First-principles data

Task: estimate the DFT-PBEsol result for SnSiGe2 in Cm (-3% biaxial strain in the (100) plane).
Answer: longest distance from Sn to its first shell of neighbours 2.634 Å and strain normal to the (100) plane 2.169 %

Task: estimate the WC result for a sheet of SnGeS$_{2}$Se$_{2}$ (+1% uniaxial strain along a shortest lattice vector).
Answer: computed smallest direct gap 0.387 eV

Q: What does HSE06@PBE give for In2GaAlO6 in Cm?
A: The computed smallest direct gap is 3.507 eV.

Q: What does r2SCAN+rVV10 give for HgO in P3$_{2}$21?
A: The hole mass (harmonic mean over directions) is 1.560 m_e.

Q: What does DFT-PBE give for Ta$_{2}$AsP in Imm2 (-0.5% biaxial strain in the (001) plane)?
A: The volume is 17 Å³ per atom.

Task: estimate the PET-OMAD-S (machine-learned potential) result for Pd$_{5}$PtGe$_{3}$ in Amm2.
Answer: volume 15 Å³ per atom

Q: What does DFT-PBE give for rock-salt InN (+1.5% biaxial strain in the (001) plane) (remark: doubtful)?
A: The density of states within about 0.2 eV of the Fermi level is 0.023 states/eV per atom.

Q: What does PET-OMat-S+D3(BJ) (machine-learned potential) give for InGaSeTe in R3m?
A: The elastic constant C44 is 11.94 GPa.

Q: What does PBE+D3(BJ) give for Bi$_{4}$AsTe$_{4}$I in C2/m (+3% biaxial strain in the (100) plane)?
A: The energy relative to the unstrained cell is 10.27 meV/atom and the mean in-plane stress, positive in tension is 1.619 GPa.

Q: What does PET-MAD-S 1.6 (machine-learned potential) give for CdZnTe2 in P3m1?
A: The elastic constant C44 is 10.07 GPa, the Poisson's ratio (Hill average) is 0.348, the longitudinal speed of sound in a polycrystal is 3.260 km/s, the transverse speed of sound in a polycrystal is 1.574 km/s and the elastic Debye temperature is 166.3 K.

Task: estimate the MEAM (force field) result for CoNi3 in Cmmm.
Answer: volume 11 Å³ per atom

Task: estimate the CHGNet 0.3.0 (machine-learned potential) result for RuSi$_{2}$ in Fm$\bar{3}$m (on the lattice of CoSi2).
Answer: lowest optical phonon at the zone centre (negative if imaginary) 89.45 cm⁻¹

Task: estimate the DFT-PBE result for CoCuHg$_{4}$ in P6$_{2}$22.
Answer: formation energy 0.2 eV per atom

Task: estimate the DFT-r2SCAN result for CoN in F-43m (-2.4% uniaxial strain along [111]).
Answer: volume 9 Å³ per atom

Task: estimate the MACE-MPA-0 (machine-learned potential) result for rhombohedral GeSe.
Answer: volume 24 Å³ per atom
Experimentally, GeSe (Pnma) has a volume of 22.91 Å³/atom (diffraction).

Task: estimate the rev-vdW-DF2 result for ordered MoS0.25Se0.25Te1.5 in P3m1 (biaxial ε∥ = -1.6%, (0001) plane).
Answer: energy relative to the unstrained cell 6.819 meV/atom and mean in-plane stress, positive in tension -2.877 GPa

Task: estimate the DFT-PBE result for rock-salt YTe in Fm-3m.
Answer: elastic constant C44 7.29 GPa

Task: estimate the DFT-PBE result for GeSi$_{5}$C$_{2}$ in Pmm2 (+1% biaxial strain in the (001) plane, other dimensions held).
Answer: density of states within about 0.2 eV of the Fermi level 0.065 states/eV per atom, energy relative to the unstrained cell 2.321 meV/atom and mean in-plane stress, positive in tension 2.727 GPa

Task: estimate the LAK result for Co$_{2}$PtAl$_{2}$ in I4/mmm.
Answer: density of states within about 0.2 eV of the Fermi level 0.407 states/eV per atom, spin polarisation near the Fermi level -27.30 % and largest spin moment on one atom 1.675 μB

Task: estimate the DFT (LDA) result for NiCuSi$_{2}$ in Pmn2$_{1}$.
Answer: density of states within about 0.2 eV of the Fermi level 0.397 states/eV per atom

Task: estimate the PBE+D3(BJ) result for BiTaC$_{2}$ in R3m.
Answer: electron effective mass 0.58 electron masses

Task: estimate the DFT-PBEsol result for SrTiO$_{3}$ in P4mm (at 5 GPa).
Answer: mean electronic relative permittivity 6.334, long-wavelength refractive index (mean over directions) 2.517 and birefringence (extraordinary less ordinary index) 0.000
Experiment gives SrTiO3 (Pm-3m) at ambient pressure an electronic permittivity of 6.2 (square of refractive index). Experiment gives SrTiO3 (cubic perovskite, Pm-3m) at ambient pressure a refractive index of 2.38 (at 633 nm, 298 K). Experiment gives SrTiO3 (phase not stated) at ambient pressure a size of the birefringence of 0.001 (single crystal, 99% 18O-substituted, ferroelectric, approximate low-temperature maximum, zero field, rotating analyzer).

Task: estimate the DFT-PBE result for HfTiMn$_{3}$Fe in P6$_{3}$/mmc.
Answer: volume 13 Å³ per atom

Task: estimate the SevenNet-0 (machine-learned potential) result for TiTaNbCo$_{9}$ in Amm2.
Answer: shear modulus (Hill average) 58.79 GPa, Young's modulus (Hill average) 160.8 GPa, Poisson's ratio (Hill average) 0.368, longitudinal speed of sound in a polycrystal 5.338 km/s, transverse speed of sound in a polycrystal 2.439 km/s and elastic Debye temperature 358.2 K